DFT results

PtSeTe (#164) / r2SCAN+rVV10 / N(E) within ~0.2 eV of EF: 0.357 states/eV per atom
LaZnSi (#187), +3% biaxial strain in the (0001) plane / r²SCAN / V/N: 24 Å^3/atom
BaNiSn₃ (#107) / r2SCAN+rVV10 / N(E) within ~0.2 eV of EF: 0.358 states/eV per atom
Li2CdSnBr6 (R3) / MACE-MPA-0 (machine-learned potential) (remark: without LO-TO splitting) / highest-frequency Γ mode without LO–TO splitting: 216 1/cm
SnGeSi2O8 (Immm) / PBEsol / bulk modulus B0: 248 GPa
HfTeSe (#12) / HSE06+D3(BJ) (remark: doubtful: the gap is so narrow that the bands may be crossed or inverted) / calculated band gap: 0.1 eV
AuCu₃O₂ (#3) / r²SCAN / V/N: 14 Å^3/atom
CaSiTeO6 (P-6c2), +1.5% uniaxial strain along [0001] / SevenNet-0 (machine-learned potential) / V/N: 12 Å^3/atom
Ti₆N (#162) / HSE06 / bulk modulus B0: 153 GPa
ordered LaPtI₀.₇₅Br₀.₂₅ (#8) / r2SCAN+D3(BJ) (remark: doubtful) / average electron effective mass: 1.68 m0
TiB (titanium monoboride) (#62) / PBEsol / frequency of the lowest Γ-point optical mode (negative values denote imaginary frequencies): 254.9 1/cm
A15 niobium-germanium (#223), -1.5% uniaxial strain along [001] / WC / V/N: 17 Å^3/atom; vs measured: unstrained Nb3Ge (Pm-3n): volume = 17.25 Å³/atom (diffraction)